1. SrPbHf2O6 (space group P4/nbm): GGA-PBEsol V/N 13.5 A^3/atom
2. Pt$_{2}$BeSi (space group Fm$\bar{3}$m, #225): r²SCAN V/N 12.8 A^3/atom
3. ScNbSi$_{4}$ (space group I4/mmm, #139): PET-OMat-S (machine-learned potential) V/N 17.7 A^3/atom
4. double perovskite Cs2CuBiCl6 (space group Fm-3m): PBE+D3 V/N 29.7 A^3/atom
5. LaThW2B8 (space group Amm2), -0.75% biaxial strain in the (001) plane: r²SCAN V/N 11.3 A^3/atom
6. ZrNb$_{2}$MoN$_{4}$ (space group P$\bar{3}$m1, #164): PET-OMAD-S (machine-learned potential) V/N 10.8 A^3/atom
7. rutile (titania), +1.5% biaxial strain in the (001) plane: GFN1-xTB (tight binding) V/N 9.5 A^3/atom [measured: unstrained TiO2 (P42/mnm): volume 10.38 Å³/atom (diffraction)]
8. T′-phase praseodymium cuprate, at 5 GPa: PET-OMat-S (machine-learned potential) V/N 13.7 A^3/atom [measured: Pr2CuO4 (I4/mmm) at ambient pressure: volume 13.69 Å³/atom (diffraction)]